Simulation summary

At the PBE+D3(BJ) level, 1T-tin diselenide (+1% uniaxial strain along [1-100]) shows an a-axis length of 3.862 Å, a unit-cell edge length c of 5.971 Å, a crystallographic density Dx of 5.992 g/cm^3, a mean nearest-neighbor separation of 2.727 Å, a shortest Se nearest-neighbour distance of 2.727 Å and a maximum distance from Se to its first-shell neighbors of 2.739 Å. Experiment gives unstrained SnSe2 (P-3m1) a = 3.808, c = 6.129 Å (powder X-ray diffraction). Experiment gives unstrained SnSe2 (trigonal, P-3m1) a density of 6.01 g/cm³.

According to MACE-MPA-0+D3(BJ) (machine-learned potential), In₅GaAs₂P₄ [P1] (-1% uniaxial strain along [010]) has a strain energy of 0.605 meV/atom and a uniaxial stress (tension positive) of -0.754 GPa.